PBE0 gives HgMgSe2 [R3m] a calculated band gap of 1.76 eV.

GW (G0W0 from PBE) predicts that InAlP2 [P-4m2] has a calculated band gap of 2.21 eV. In the lab, Al0.5In0.5P (alloy, F-43m) shows a smallest direct gap of 2.61 eV (film, 6e+17 carriers per cm³, p-type cladding layer in laser structure, photoreflectance).

DFT (PBE) gives Ba3HfSn2O9 [Pmmm] (in the unit cell of Ba3HfTi2O9) a calculated band gap of 1.99 eV.

r2SCAN meta-GGA gives Ti3NiSi4 [Pmm2] (pressure: 16 GPa) a calculated band gap of 0.00 eV.

DFT-LDA gives Zn2BiBr [R-3m] (pressure: 2 GPa) a calculated band gap of 0.00 eV.

LDA+U predicts that zincblende ZnTe has a calculated band gap of 1.33 eV. In the lab, it shows a band gap of 2.26 eV (298 K).

DFT (PBEsol) gives HfO2 [P42/nmc] (+2% uniaxial strain along [001], other dimensions held) a calculated band gap of 4.60 eV. When unstrained HfO2 (monoclinic, P21/c) is measured, the band gap is 5.7 eV.

rSCAN gives BiSb3SeTe5 [Cm] a calculated band gap of 0.15 eV.

DFT (PBE) predicts that MgGeN2 [R3m] (at 5 GPa) has a calculated band gap of 0.26 eV. As measured, MgGeN2 (Pna21) has a band gap of 4.28 eV (film, optical transmittance).

LDA (VWN) predicts that TaSn2S6 [P-3m1] has a calculated band gap of 0.00 eV.

r2SCAN meta-GGA gives YTi2Pb2Sb [P4mm] (pressure: 2 GPa) a calculated band gap of 0.00 eV.

DFT (PBEsol) predicts that a 2D sheet of MnBi2S4 (-0.5% in-plane biaxial strain) has a calculated band gap of 0.79 eV.

DFT (PBEsol) gives MgLa2GeO6 [P4/mmm] a calculated band gap of 2.96 eV.

HSE06@PBE gives Mo2Se3Te [P3m1] (+1.5% (0001) biaxial strain) a calculated band gap of 0.97 eV. In the lab, Mo2Se3Te (alloy, P63/mmc) shows an optical gap of 1.42 eV (1 layer, photoluminescence peak).

DFT (PBEsol) predicts that Ti4Nb4C5 [Cm] (+1.2% (001) biaxial strain) has a calculated band gap of 0.00 eV.

HSE06@PBE gives KNa2AuO2 [Imm2] a calculated band gap of 1.81 eV.